First-principles data

1. monoclinic ordered Sn0.25Si0.75O2 [P2/m, no. 10], +0.8% biaxial strain in the (001) plane: rigid-ion Morse (force field) energy relative to the unstrained cell 1.652 meV/atom, mean in-plane stress, positive in tension 3.562 GPa
2. zirconium(IV) telluride (ZrTe2), two-dimensional structure, +1.5% biaxial strain in its plane: GGA-PBE density of states within about 0.2 eV of the Fermi level 0.247 states/eV per atom, mean in-plane stress, positive in tension 0.708 N/m
3. 2H-Si0.5Ge0.5: Tersoff (force field) volume 21.3 Å³ per atom
4. trigonal Cd3SSeTe [P3m1, no. 156]: LDA (VWN) density of states within about 0.2 eV of the Fermi level 0.241 states/eV per atom
5. trigonal ordered Ga0.5Al0.5N [P3m1, no. 156], +2.25% biaxial strain in the (0001) plane: GGA-PBE (remark: without LO-TO splitting) highest zone-center phonon frequency 669 cm⁻¹
6. orthorhombic AlGa2P3 [Cmc2_1, no. 36], Cmc21 order with 33% unlike pairs: GGA-PBEsol formation energy -0.45 eV per atom
7. Y2InN3 [C2/c]: GGA-PBE formation energy -1.04 eV per atom
8. Bi2RuFeO6 [R3]: DFT-LDA (remark: doubtful: it includes the strain energy of another functional's geometry) formation energy -1.37 eV per atom
9. monoclinic ordered In0.25Ga0.5Al0.25P [Pm, no. 6]: GGA-PBEsol volume 21.4 Å³ per atom
10. orthorhombic Zr2PbBaO6 [Pmm2, no. 25], +3% biaxial strain in the (001) plane: DFT-LDA calculated smallest direct gap 3.221 eV
11. Zr2N2O [I4/mmm], at 3 GPa: PET-MAD-S 1.6 (machine-learned potential) volume 17.4 Å³ per atom
12. cubic SnAgLi2 [F-43m, no. 216]: PW91 volume 17.9 Å³ per atom [experiment: volume = 17.58 Å³/atom (diffraction)]
13. orthorhombic AlB3N4 [Amm2, no. 38], at 0.5 GPa: rVV10 (remark: doubtful) hole mass (harmonic mean over directions) 1.341 m_e
14. β-trigermanium tetranitride, started as P63/m: GGA-PBEsol lowest optical phonon at the zone centre (negative if imaginary) 104.9 cm⁻¹, mean electronic relative permittivity 5.183
15. WC-type niobium(III) nitride [P-6m2, no. 187]: DFT-LDA volume 10.5 Å³ per atom [experiment: volume = 10.44 Å³/atom (diffraction)]
16. HfMoN2 [P-6m2], +1% biaxial strain in the (11-20) plane: optB88-vdW volume 11.0 Å³ per atom
17. trigonal Ga2InSbAs2 [P3m1, no. 156]: MACE-MPA-0 (machine-learned potential) lowest optical phonon at the zone centre (negative if imaginary) 41.56 cm⁻¹
18. Cs2Pt [P63/mmc]: rSCAN volume 38.5 Å³ per atom
19. trigonal silicon(IV) oxide (SiO2) [P3_121, no. 152], +3.6% biaxial strain in the (0001) plane: DFT-LDA strain normal to the (0001) plane -0.529 %
20. trigonal ZnMnO2 [P3m1, no. 156], +1.6% uniaxial strain along [1-100]: GGA-PBEsol (remark: not the ground state) volume 12.6 Å³ per atom
21. MgCuO2 [P4/nmm]: rev-vdW-DF2 density 3.756 g/cm³, mean distance to the nearest neighbour 1.969 Å, lattice constant a 3.905 Å, lattice constant c 6.951 Å, mean distance from the Cu site to its 4 nearest neighbours 1.973 Å
22. KF [Fm-3m], at 5 GPa: GGA-PBE mean electron effective mass 0.53 electron masses
23. trigonal Sn2AuPd [P-3m1, no. 164], +2% uniaxial strain along [0001], other dimensions held: LAK density of states within about 0.2 eV of the Fermi level 0.349 states/eV per atom, mean Fermi velocity 9.704 10⁵ m/s, energy relative to the unstrained cell 3.669 meV/atom, uniaxial stress, positive in tension 2.245 GPa
24. hexagonal cadmium(II) telluride: PBE+D3 (remark: without LO-TO splitting) highest zone-center phonon frequency 147 cm⁻¹ [experiment: CdTe (F-43m): highest zone-centre phonon = 141 cm⁻¹ (Raman scattering)]